Task: estimate the r²SCAN, Reuss's bound at 300 K result for ilmenite magnesium titanate.
Answer: Reuss bulk modulus at 300 K by r2SCAN 168.5 GPa
In the lab, it shows a bulk modulus of 161 GPa (single crystal, high-pressure single-crystal X-ray diffraction).